Calculated properties

Within GGA-PBEsol, In2GaSb3 (I-4m2) is found to have a C44 of 29.56 GPa, a polycrystalline Poisson's ratio ν (Hill average) of 0.283, a Vickers hardness (empirical model) of 3.456 GPa, a speed of sound (longitudinal, polycrystalline) of 3.659 km s⁻¹, a transverse wave speed cT in a polycrystalline solid of 2.012 km s⁻¹ and a θD from elastic constants of 209.2 K.

Within r²SCAN, KAgC2 (P4/mmm) (-2.25% biaxial strain in the (110) plane) is found to have a frequency of the lowest Γ-point optical mode (negative values denote imaginary frequencies) of 64.72 cm⁻¹.

Within GGA-PBEsol, CuAl2AsS2 (I-4m2) is found to have an enthalpy of formation of -0.67 eV/atom.

Within GGA-PBEsol, Al5P3As2 (R3m) is found to have a bulk modulus B0 of 81 GPa.

Within GGA-PBEsol, Li2PdAl (F-43m) (same cell size and shape as Li2AgAl) is found to have an electron-phonon coupling constant λ of 0.401 and a mean free path le of conduction electrons at room temperature of 10.10 nm.

Within HSE, Ba2CuO2F2 (I4/mmm) is found to have a calculated band gap Eg of 0.00 eV.

Within DFT-LDA, Hf2RhAu3 (P4mm) is found to have an electronic density of states near the Fermi level (within about 0.2 eV) of 0.461 states/eV per atom.

KMgZnBO3Br2 (R3) was studied in HSE, where its calculated band gap Eg equals 5.53 eV.

Zn3SeTe2 (P3m1) was studied in GGA-PBEsol, where its C13 equals 31.77 GPa, its C33 equals 100.2 GPa, its C44 equals 22.03 GPa, its polycrystalline Poisson's ratio ν (Hill average) equals 0.298, its speed of sound (longitudinal, polycrystalline) equals 3.941 km s⁻¹ and its transverse wave speed cT in a polycrystalline solid equals 2.113 km s⁻¹.

Within HSE, Ga3AlSb4 (Amm2) (+2.4% axial strain in the [001] direction) is found to have a frequency of the lowest Γ-point optical mode (negative values denote imaginary frequencies) of 46.23 cm⁻¹.

Experiment gives ZrO2 (Pca21) a volume of 11.28 Å³/atom (diffraction). Within GGA-PBEsol, ZrO2 (Pca21) is found to have a volume per atom of 11.2 Å^3/atom.

Within PET-MAD-S 1.6 (machine-learned potential), Sn4Si3Ge (Cm) is found to have a speed of sound (longitudinal, polycrystalline) of 4.555 km s⁻¹, a transverse wave speed cT in a polycrystalline solid of 2.591 km s⁻¹ and a θD from elastic constants of 283.4 K.